| compound | space group | case | functional | remark | result | observed |
|---|---|---|---|---|---|---|
| Zn3MoO6 | R3 | - | r²SCAN | - | minimum optical phonon frequency ω_min at the Γ point (imaginary modes negative) 65.53 1/cm; ⟨ε∞⟩ 5.526; directionally averaged long-wavelength refractive index 2.351; double refraction (ne − no) -0.100 | - |
| Fr2Ga2Bi2O | C2/m | - | r2SCANh | - | calculated lowest direct bandgap 0.831 eV | - |
| NiPdAu2Sn8 | I4/mmm | - | TPSS | - | N(E) within ~0.4 eV of EF 0.470 states/eV per atom | - |
| GaAl6As7 | R3m | - | PET-OMat-S (machine-learned potential) | - | elastic modulus C44 35.21 GPa; Poisson's ratio νH in the Hill approximation 0.250; Vickers hardness (empirical model) 5.972 GPa; polycrystalline longitudinal sound velocity 5.583 km/s; vt (polycrystal) 3.225 km/s; Debye temperature (elastic) 371.7 K | - |
| Y2W2Se9 | P-1 | - | r²SCAN | doubtful: it includes the strain energy of another functional's geometry | E_form -0.84 eV/atom | - |
| cubic perovskite lithium metatantalate | - | - | GGA-PBEsol | - | ⟨ε∞⟩ 5.226; directionally averaged long-wavelength refractive index 2.286; double refraction (ne − no) 0.000 | LiTaO3 (R3c): electronic permittivity 4.75 (single crystal, at 500 nm, along c, square of index near 500 nm, not long-wavelength limit), refractive index 2.18 (at 633 nm, zero field), size of the birefringence 0.006 (single crystal, at 589 nm) |
| MgPb3SnTe5 | R3m | - | LDA | - | E_form -0.42 eV/atom | - |
| BaRuAs | P4/nmm | - | LDA | - | calculated band gap 0.00 eV | - |
| Cs5RbAu4I2 | C2/m | - | HSE | - | E_form -0.74 eV/atom | - |
| BaSr2NiO4 | C2/c | - | rev-vdW-DF2 | - | largest local spin magnetic moment μ_spin 1.253 μB | - |
| B2Al2PAs3 | Cm | - | r²SCAN | - | minimum optical phonon frequency ω_min at the Γ point (imaginary modes negative) 87.79 1/cm | - |
| MnRu2Bi | Fm-3m | - | OFR2 | - | net magnetization 1.01 μ_B/atom | - |
| Ti3WCN3 | P4/mmm | - | WC | doubtful: it includes the strain energy of another functional's geometry | E_form -1.51 eV/atom | - |
| Pt2Cu | I4/mmm | - | r²SCAN | - | ρ0λ within the basal plane 5.328 10⁻¹⁶ Ω m²; ρλ along the c-axis 7.774 10⁻¹⁶ Ω m² | - |
| CsCl-type KH | Pm-3m | -2.4% biaxial strain in the (001) plane | r2SCAN+D4 | - | static relative permittivity 8.6 | - |
| delafossite PdCoO2 | R-3m | -1.2% biaxial strain in the (0001) plane | r²SCAN | - | average volume per atom 10.0 A^3/atom | - |
| CaAuAl4Ge2 | R-3m | - | PET-OMat-S (machine-learned potential) | - | minimum optical phonon frequency ω_min at the Γ point (imaginary modes negative) 48.45 1/cm | - |
| LaAgCdSb2 | P3m1 | - | r²SCAN | without LO-TO splitting | highest phonon wavenumber at q = 0 (without LO–TO splitting) 143 1/cm | - |
| ScAgZnAl | F-43m | - | LDA | - | minimum optical phonon frequency ω_min at the Γ point (imaginary modes negative) 123.0 1/cm | - |
| SnSe | P3m1 | -1.2% biaxial strain in the (0001) plane | LDA | doubtful: it relaxed to a cell whose proportions differ from the given one's by over 8% | average volume per atom 27.7 A^3/atom | unstrained SnSe (Fm-3m): volume 27.27 Å³/atom (diffraction) |
| barium orthovanadate | R-3m | +0.75% [1-100] uniaxial strain | r²SCAN | - | lattice parameter a 5.818 Å; cell parameter along the c axis 21.31 Å; crystallographic density Dx 5.144 g cm⁻³; average distance from each atom to its closest neighbor 1.929 Å; shortest Ba nearest-neighbour distance 2.612 Å; longest Ba bond length in the first coordination shell 2.971 Å | unstrained Ba3V2O8 (hexagonal, R-3m): density 5.14 g/cm³ (298 K); unstrained Ba3V2O8 (R-3m): a = 5.791, c = 21.321 Å (diffraction) |
| BaIrRhO6 | P312 | +1% [0001] uniaxial strain | r²SCAN | without LO-TO splitting | highest phonon wavenumber at q = 0 (without LO–TO splitting) 692 1/cm | - |
| ordered In0.2Al0.8Sb0.8P0.2 | Cm | - | r²SCAN | - | crystallographic density Dx 4.337 g cm⁻³; average distance from each atom to its closest neighbor 2.577 Å; lattice parameter a 14.27 Å; unit cell dimension b 4.318 Å; cell parameter along the c axis 10.59 Å; interaxial angle β in the conventional cell 119.6 ° | - |
| Na3AuTe2 | R-3c | - | GGA-PBEsol | - | elastic modulus C13 10.96 GPa; elastic modulus C33 55.48 GPa; elastic modulus C44 7.52 GPa; Poisson's ratio νH in the Hill approximation 0.312; polycrystalline longitudinal sound velocity 2.622 km/s; vt (polycrystal) 1.371 km/s | - |
| ordered InAs0.25Sb0.75 | Pmm2 | - | GGA-PBEsol | without LO-TO splitting | highest phonon wavenumber at q = 0 (without LO–TO splitting) 202 1/cm | - |
| TiNi4 | I4/m | - | PBEsol+DMFT | - | highest long-lived on-site d-electron moment in the paramagnetic (PM) phase 0.131 μB; maximum short-time (τ = 0) d-shell moment 1.618 μB; quasiparticle mass enhancement factor m*/mb 1.494 | - |
| ordered Cd0.5Mg0.5S0.25Se0.75 | Amm2 | - | HSE | - | calculated band gap 2.55 eV | - |
| Mg6Cu2Pd | P-3m1 | - | MACE-MPA-0 (machine-learned potential) | without LO-TO splitting | highest phonon wavenumber at q = 0 (without LO–TO splitting) 286 1/cm | - |
| scheelite-type lutetium orthoarsenate | - | - | vdW-DF2 | - | E_form -2.53 eV/atom | - |
| Ti2TaMoNb2C6 | C2 | - | HSE | - | N(E) within ~0.4 eV of EF 0.255 states/eV per atom | - |
| barium hafnium sulfide | R-3c | - | MACE-MPA-0 (machine-learned potential) | - | average volume per atom 24.8 A^3/atom | - |
| Sr2P2O2S3 | C2/m | - | RS-DDH | - | calculated lowest direct bandgap 1.766 eV | - |